DFT results

Crystal & Symmetry & Case & lab value & Theory & Result \\
\hline
tetragonal CaCl$_2$F$_{12}$ & P4/nbm & - & - & HSE & theoretical direct gap E$_g$^dir 3.73 eV \\
K2ZrGeSe4 & I-42m & - & - & the Bethe-Salpeter equation (on r2SCAN's bands) & E$_b$^BSE (lowest singlet exciton) 0.507 eV; energy separation from S$_1$ to the first bright excitonic state 93 meV; energy of the first non-dark singlet exciton relative to the lowest singlet 93 meV; exciton singlet–triplet splitting 188.9 meV \\
RbSeO2F & Cc & - & - & HSE & theoretical direct gap E$_g$^dir 4.05 eV \\
orthorhombic La$_2$CoNiGa & Imm2 & - & - & r²SCAN & V/N 21 Å³/atom \\
tetragonal RbGa$_3$ & I$\bar{4}$m2 & - & - & r²SCAN & ρ 4.95 g/cm³; E$_{compound}$ − E$_{competing}$ phases -49 meV per atom; E$_{coh}$ 2.54 eV atom⁻¹ \\
HoH & P42/mmc & - & - & r²SCAN & V/N 17 Å³/atom \\
trigonal NaLiMnSe$_2$ & P3m1 & - & - & HSE & theoretical direct gap E$_g$^dir 2.96 eV \\
hexagonal KBa$_4$Zn$_2$Al$_3$Bi & P$\bar{6}$m2 & - & - & GGA-PBEsol & formation energy from the elements -0.4 eV atom⁻¹ \\
Ba8Ti3SiS16 & Pm & - & - & r²SCAN & V/N 28 Å³/atom \\
KCu4Te5 & Immm & - & - & r²SCAN & V/N 28 Å³/atom \\
rhombohedral CsYTe$_2$ & R$\bar{3}$m & - & - & r2SCAN+rVV10 & V/N 39 Å³/atom \\
BaHgS2 & Pmc21 & - & volume = 27.86 Å³/atom (296 K, diffraction) & r2SCAN+rVV10 & V/N 28 Å³/atom \\
orthorhombic Ga$_2$S$_3$ & Imm2 & - & Ga2S3 (β): density = 3.63 g/cm³ (300 K) & GGA-PBEsol & ρ 3.66 g/cm³ \\
orthorhombic Rb$_2$PdSb$_2$ & Cmcm & temperature: 300 & - & Boltzmann equation in PET-MAD, on a structure that the potential relaxed and DFT didn't & average κ$_L$ at room temperature (MLIP, BTE) 0.42 W/m·K; lattice thermal conductivity (LTC) along the highest-LTC direction, MLFF-based BTE, 300 K 0.53 W/m·K; κ$_L$ along the lowest-κ direction at room temperature (MLIP, BTE) 0.36 W/m·K; ratio of largest to smallest principal lattice thermal conductivity at room temperature from the phonon Boltzmann equation with a machine-learnt potential 1.47; average isotopically pure lattice thermal conductivity at room temperature (BTE, machine-learning potential) 0.42 W/m·K; average phonon linewidth as a percentage of frequency at room temperature from a BTE calculation with a machine learning potential (MLP) 5.8 % \\
Zr6P2O & C2/m & - & - & r2SCAN+rVV10 & V/N 18 Å³/atom \\
monoclinic BeThO$_3$ & P2$_1$ & - & - & r2SCAN+rVV10 & E$_{compound}$ − E$_{competing}$ phases 234 meV per atom \\
rhombohedral Ti$_2$W$_4$Tc & R$\bar{3}$m & - & - & r²SCAN & ρ 14.14 g/cm³; E$_{compound}$ − E$_{competing}$ phases 22 meV per atom; E$_{coh}$ 6.99 eV atom⁻¹; D(E$_F$) 0.49 per eV per atom \\
hexagonal TiS & P$\bar{6}$m2 & - & TiS (hexagonal, P63/mmc): density = 4.46 g/cm³ (theoretical density) & r²SCAN & ρ 4.47 g/cm³; E$_{compound}$ − E$_{competing}$ phases -124 meV per atom; E$_{coh}$ 5.47 eV atom⁻¹; D(E$_F$) 0.15 per eV per atom \\
hexagonal Ga$_3$Nb$_3$Si$_2$O$_{13}$ & P$\bar{6}$2m & - & - & r²SCAN & theoretical Kane energy E$_P$ of the lowest direct interband transition 0.00 eV \\
TlBa$_3$N & #194 & - & - & GGA-PBEsol & lowest Drude plasma frequency in any crystal direction 2.41 eV; max. eigenvalue of the ω$_p$ tensor 3.03 eV; rms Fermi velocity 3.45 10⁵ m/s; resistivity–MFP product 21.8 10⁻¹⁶ Ω m²; best-axis ρλ product 19.6 10⁻¹⁶ Ω m²; resistivity × electron MFP, worst axis 28.1 10⁻¹⁶ Ω m² \\
orthorhombic RbBiTi$_2$O$_6$ & Imm2 & - & - & DFT-LDA & magnetic moment 0.0 μ_B/atom \\
monoclinic CaMn$_5$As$_4$ & C2/m & - & - & r²SCAN & ρ 5.05 g/cm³; E$_{coh}$ 3.61 eV atom⁻¹ \\
AlTaO4 & P2/c & - & - & r²SCAN & low-frequency dielectric constant 19 \\
Gd2NiCoO6 & R-3 & - & - & PBEsol, harmonic & softest optical mode frequency at q = 0 in GGA-PBEsol (negative if unstable) 63 cm-1; highest Γ-point phonon frequency without LO-TO splitting (PBEsol) 602 cm-1; lowest phonon frequency at cell-doubling q-points (PBEsol, negative if imaginary) 21 cm-1; PBEsol minimum phonon frequency ω$_{min}$ (negative if imaginary, otherwise set to 0) 0 cm-1; maximum phonon frequency (PBEsol) 610 cm-1; PBEsol mean phonon frequency ⟨ω⟩ 308 cm-1 \\
hexagonal HfBeB & P$\bar{6}$m2 & - & - & r²SCAN & magnetic moment 0.0 μ_B/atom \\
La3GaBr3 & Pm-3m & - & - & PBEsol with the coupling to phonons & Sommerfeld coefficient 4.41 mJ/(mol K²) \\
cubic NaPb$_7$S$_8$ & Fm$\bar{3}$m & - & - & GGA-PBEsol & V/N 25 Å³/atom \\
TlPt2S3 & P-3m1 & - & - & r²SCAN & average electron effective mass 0.52 mₑ \\
cubic OsBe & Pm$\bar{3}$m & - & - & r²SCAN & formation energy from the elements 0.0 eV atom⁻¹ \\
rhombohedral Ba$_2$As & R$\bar{3}$m & - & - & DFT-LDA & formation energy from the elements -0.9 eV atom⁻¹ \\
monoclinic Zn$_2$P$_2$S$_6$ & C2/m & - & - & r²SCAN & average electron effective mass 0.34 mₑ \\
NaHg2O2I & P6222 & temperature: 300 & - & Boltzmann equation in PET-MAD, on a structure that the potential relaxed and DFT didn't & fractional contribution of the wave-like channel to κ$_{ph}$ at room temperature from the BTE using a machine-learning potential (MLP) 18 %; relative contribution of four-phonon processes to the scattering of heat-carrying modes at room temperature, from the Boltzmann transport equation with a machine-learned potential 22 %; κ-weighted median phonon MFP (MLIP, BTE, 300 K) 12.4 nm \\